Calculated properties

formula & space group & system & functional & remark & valence band maximum below the vacuum level [eV] & observed \\
\hline
ordered W$_{0.5}$Mo$_{0.5}$SSe & Pm, #6 & isolated sheet, 1 layer & optB88-vdW & - & 5.67 & - \\
C$_{2}$GaTa (11$\bar{2}$0) & R3m, #160 & 5.2 Å film & PBEsol & - & 3.97 & - \\
Ge (001) & P4$_{3}$2$_{1}$2, #96 & 3.6 Å film, hydrogen-capped & HSE06 & - & 6.26 & - \\
ordered AlP$_{0.25}$As$_{0.5}$Sb$_{0.25}$ (11$\bar{2}$0) & P3m1, #156 & 8.2 Å film & PBE0@PBE & - & 5.86 & - \\
ilmenite-type MgO$_{3}$Si (10$\bar{1}$1) & - & 7.8 Å film & PBE & - & 5.41 & - \\
BiSbTe$_{3}$ & R3m, #160 & isolated sheet, 3 layers & PBE+D3 & - & 4.78 & - \\
GaAl2PAs2 & P3m1 & (11-20) surface, 7.9 Å film & PBEsol & - & 5.35 & - \\
S$_{2}$Sn (001) & Fd$\bar{3}$m, #227 & 13.2 Å film & PW91 & - & 6.05 & S2Sn (2H polytype, hexagonal layered, P-3m1): ionisation energy = 6.44 eV (single crystal, (001) face, 300 K, XPS valence band and secondary electron cut-off) \\
ordered PbTe$_{0.5}$S$_{0.5}$ (110) & P4/mmm, #123 & 6.3 Å film & HSE03 & - & 4.53 & - \\
AlN & - & (10$\bar{1}$0)-oriented film, about 8 Å thick, with In for the outermost Al & r2SCAN & - & 4.85 & - \\
S$_{2}$W & - & Vac$_{S}^{0}$ defect in a sheet, 36-atom cell & HSE06 & - & 6.11 & - \\
CuLaOSe (100) & P4/nmm, #129 & 8.0 Å film & PBEsol & - & 3.66 & - \\
MgP$_{2}$S$_{6}$Sn & C2, #5 & isolated sheet, 1 layer & r2SCAN+rVV10 & - & 5.84 & - \\
O$_{3}$PbSe (001) & P2$_{1}$/m, #11 & 19.2 Å film & PBE & doubtful: the cells may differ in a second way, such as a distortion that only some of them made, so their differences needn't come from the stated change & 5.76 & - \\
cubic CaF$_{2}$ (111) & - & 12.5 Å film & PBE & - & 8.05 & CaF2 (Fm-3m): ionisation energy = 11.96 eV (printed as work function, Fermi energy plus half the gap) \\
CuPt-ordered In$_{0.5}$Ga$_{0.5}$As (11$\bar{2}$0) & R3m, #160 & 6.2 Å film & PBE & - & 4.85 & - \\
Si2N2O & Cmc21 & (110) surface, 9.4 Å film & r2SCAN & - & 6.96 & - \\
CdZnS2 & R3m & (11-20) surface, 8.0 Å film & PBE+D3(BJ) & - & 6.14 & - \\
Hf$_{3}$S$_{4}$Se$_{2}$ & C2/m, #12 & isolated sheet, 2 layers & PBE+D3(BJ) & - & 5.85 & - \\
HfO$_{2}$ (001) & Pbca, #61 & 15.1 Å film & PBE & - & 7.17 & - \\
O$_{2}$Si & - & (0001)-oriented film, about 7 Å thick & rSCAN & - & 8.93 & - \\
wurtzite CuI (10$\bar{1}$0) & - & 14.9 Å film & HSE06 & - & 5.66 & CuI (F-43m): ionisation energy = 6 eV (photoemission threshold) \\
WTe2 & - & neutral Te-on-W antisite in a sheet, 36-atom cell & PBEsol & - & 4.51 & - \\
AsIn$_{2}$N (11$\bar{2}$0) & P3m1, #156 & 7.7 Å film & PBE+D3(BJ) & - & 4.88 & - \\